First-principles data

Ga₄GeSb₂Te (space group I-42m) by r2SCAN+D3(BJ) => cell volume per atom 27 Å³ per atom
titanium niobium aluminum carbide Ti₃Nb₃Al₂C₄ (space group P-3m1) by r2SCAN+SOC => cell volume per atom 13 Å³ per atom
osmium ruthenium arsenide OsRuAs₄ (space group P2/m) by OFR2 => cell volume per atom 17 Å³ per atom
Ta₂VMo₂ intermetallic (space group R-3m) by SCAN+rVV10 => cell volume per atom 16 Å³ per atom
PbZn₃Se₂Te₂ (space group Cm) by DFT-HSE06 => cell volume per atom 29 Å³ per atom
MgYPd₂ intermetallic (space group Fm-3m) by DFT-r2SCAN => cell volume per atom 19 Å³ per atom
C₂INO (space group P-1) by r2SCAN+D3(BJ) => cell volume per atom 21 Å³ per atom
Hg2AlGa3Se4 (space group Cm) by DFT-PBEsol => cell volume per atom 27 Å³ per atom
ScAl3N4 (space group Pm) by PET-OMat-S+D3(BJ) (machine-learned potential) => cell volume per atom 11 Å³ per atom
beryllium cadmium oxide BeCdO₂ (space group I-42d), uniaxial [100] strain of +2% by DFT-r2SCAN => cell volume per atom 10 Å³ per atom
half-Heusler YbPtSb by DFT-r2SCAN => cell volume per atom 24 Å³ per atom
Zr3S2Se4 (space group P-3m1), -2% biaxial strain in the (0001) plane by r2SCAN+D3(BJ) => cell volume per atom 24 Å³ per atom
antifluorite dimagnesium silicide by DFT-r2SCAN => cell volume per atom 21 Å³ per atom; vs measured: volume 21.34 Å³/atom (diffraction)
iron cobalt tin silicide FeCoSn₃Si (space group C2) by PET-OMat-S (machine-learned potential) => cell volume per atom 17 Å³ per atom
orthorhombic chromium monoboride by PET-OMat-S (machine-learned potential) => cell volume per atom 8 Å³ per atom; vs measured: volume 8.50 Å³/atom (diffraction)
In₅P₃As₂ (space group Cm), at 2 GPa by GFN1-xTB (tight binding) => cell volume per atom 26 Å³ per atom
AuCu2Zn (space group I-4m2) by r2SCAN+rVV10 => cell volume per atom 13 Å³ per atom
CaGe₂O₅ (space group P-1), biaxial ε∥ = -2%, (100) plane by rigid-ion Morse (force field) => cell volume per atom 12 Å³ per atom; vs measured: unstrained CaGe2O5 (P-1): volume 11.35 Å³/atom (diffraction)
rock-salt strontia (space group Fm-3m), uniaxial [111] strain of -1.6% by r2SCAN+D4 => cell volume per atom 17 Å³ per atom; vs measured: unstrained SrO (Fm-3m): volume 14.99 Å³/atom (diffraction)
lithium azide (LiN₃) (space group C2/m) by DFT-PBEsol => cell volume per atom 11 Å³ per atom
potassium gallium telluride KGaTe₂ (space group I-42d) by r2SCAN+SOC => cell volume per atom 36 Å³ per atom
magnesium scandium boride MgScB₄ (space group Pmmm), 1/1 superlattice by mBEEF => cell volume per atom 10 Å³ per atom
ZnCd3As8 (space group P-3m1) by DFT (LDA) => cell volume per atom 20 Å³ per atom
Sc2IrSn (space group P4/mmm) by optPBE-vdW => cell volume per atom 20 Å³ per atom
TaCoGe (space group P4/nmm), +1.5% uniaxial strain along [001] by r2SCAN+SOC => cell volume per atom 14 Å³ per atom
yttrium phosphide YP₂ (space group P6/mmm) by DFT-r2SCAN => cell volume per atom 19 Å³ per atom
Li2SbTe (space group Amm2) by rev-vdW-DF2 => cell volume per atom 26 Å³ per atom
indium gallium aluminum oxide In₂GaAlO₆ (space group P-6m2), at 10 GPa by PBEsol+D3(BJ) => cell volume per atom 11 Å³ per atom
lithium cobaltate (LiCoO₂) (space group Pmmn) by DFT-HSE06 => cell volume per atom 8 Å³ per atom; vs measured: LiCoO2 (R-3m): volume 8.04 Å³/atom (298 K, diffraction)
lithia (Li₂O) (space group Fm-3m), biaxial ε∥ = +1.6%, (110) plane by AM05 => cell volume per atom 8 Å³ per atom; vs measured: unstrained Li2O (Fm-3m): volume 8.23 Å³/atom (diffraction)
InSiS₃ (space group P-31m) by rVV10 => cell volume per atom 22 Å³ per atom
Hf₂N₂S (space group Immm), uniaxial [010] strain of -2.4% by DFT-r2SCAN => cell volume per atom 16 Å³ per atom